r2SCAN+D3(BJ) predicts that Sb2STe2 (space group Cm) (at 6 GPa) (remark: doubtful: the gap is so narrow that the bands may be crossed or inverted) has a calculated band-gap energy of 0.13 eV.
mBJ predicts that RbCsH2Cl4 (space group I422) (at 1.5 GPa) has a calculated band-gap energy of 7.84 eV.
BEEF-vdW gives double perovskite PtNiLa2O6 (spins ferromagnetic) a calculated band-gap energy of 0.86 eV.
HSE06+D3 predicts that C22H24S2 (space group P-1) (at 2 GPa) has a calculated band-gap energy of 3.30 eV.
PBEsol+DMFT gives InCoTiTa (space group P4mm) a calculated band-gap energy of 0.00 eV.
r2SCAN0 gives SnCd2SiAs4 (space group Fmm2) (remark: doubtful: the run may have ended in a false, metastable or unconverged electronic or spin state) a calculated band-gap energy of 0.18 eV.
r²SCAN predicts that Cu6Ta7 (space group R-3m) (+1.5% biaxial strain in the (0001) plane) has a calculated band-gap energy of 0.00 eV.
vdW-DF-C09 gives Al4IrRh3 (space group P4/mmm) a calculated band-gap energy of 0.00 eV.
PBEsol+SOC gives PdNi3Co4 (space group P-6m2) a calculated band-gap energy of 0.00 eV.
HSE06 gives Sc2CdSiO6 (space group R3) a calculated band-gap energy of 5.24 eV.
HISS gives Pd9Ni7 (space group I4/mmm) (remark: doubtful: it relaxed to a cell whose proportions differ from the given one's by over 8%) a calculated band-gap energy of 0.00 eV.
r²SCAN gives TlSrO6Cl (space group P312) (remark: doubtful: two programs disagree under PBEsol) a calculated band-gap energy of 1.28 eV.
HSE06@PBE gives BeHgS2 (space group R3m) a calculated band-gap energy of 1.87 eV.
PBE0 gives LiNbO3-type SnZnO3 (space group R3c) (+1.5% biaxial strain in the (11-20) plane, other dimensions held) a calculated band-gap energy of 3.58 eV. In the lab, unstrained SnZnO3 (R3c) shows a band gap of 3.4 eV.
rev-vdW-DF2 gives Hf3S5Se (space group R3) a calculated band-gap energy of 0.82 eV. Experiment gives Hf3S5Se (alloy, P-3m1) a band gap of 1.73 eV (300 K, optical absorption edge).
GW (G₀W₀@HSE06) predicts that Al2PAs (space group Pmn21) (+2.4% uniaxial strain along [010], other dimensions held) has a calculated band-gap energy of 2.32 eV.
HSE06 gives Pb3STeSe (space group C2/m) (+2.4% biaxial strain in the (100) plane, other dimensions held) a calculated band-gap energy of 0.92 eV.
HISS predicts that Bi2CdO4 (space group C2/m) has a calculated band-gap energy of 3.07 eV.
LDA predicts that AlSe (space group P63mc) (on the lattice of GaSe) has a calculated band-gap energy of 0.80 eV.
HSE06 predicts that Ta7CrAu4 (space group I4mm) has a calculated band-gap energy of 0.00 eV.
rVV10 predicts that C26H10N4 (space group P-1) (at 6 GPa) (remark: doubtful: the cell isn't fully relaxed) has a calculated band-gap energy of 0.37 eV.
PBEsol predicts that BiCoRbCl6 (space group P312) (no spin) (remark: doubtful: the cells may be in different spin or electronic states, so their differences needn't come from the stated change) has a calculated band-gap energy of 0.00 eV.
HSE06 gives SmCsO2 (space group R-3m) (on the lattice of RbSmO2) a calculated band-gap energy of 0.00 eV.
HSE06 gives BiInAg2I6 (space group R3) a calculated band-gap energy of 2.42 eV.
HSE06 predicts that VMoPt8 (space group P4/m) has a calculated band-gap energy of 0.00 eV.
r²SCAN gives BiScPb2O6 (space group Fm-3m) a calculated band-gap energy of 2.48 eV.
HSE06 predicts that ZnAl2S2TeSe (space group P1) (on the lattice of ZnGa2S2TeSe) has a calculated band-gap energy of 3.04 eV.
HSE06 gives Ga4C2SSe (space group I-4) (on the lattice of Al4C2SSe) a calculated band-gap energy of 2.18 eV.
GLLB-SC predicts that Cl (space group I4/m) has a calculated band-gap energy of 4.69 eV.
TM gives Cu5Co7 (space group P3m1) (on the lattice of Rh5Co7) a calculated band-gap energy of 0.00 eV.
HSE06 gives HfSrO3 (space group Cmcm) (-1% uniaxial strain along [100]) a calculated band-gap energy of 4.92 eV. In the lab, unstrained HfSrO3 (cubic perovskite, Pm-3m) shows a band gap of 6.1 eV.
PBEsol predicts that Co2AuSn (space group P4/mmm) (+1% biaxial strain in the (100) plane) has a calculated band-gap energy of 0.00 eV.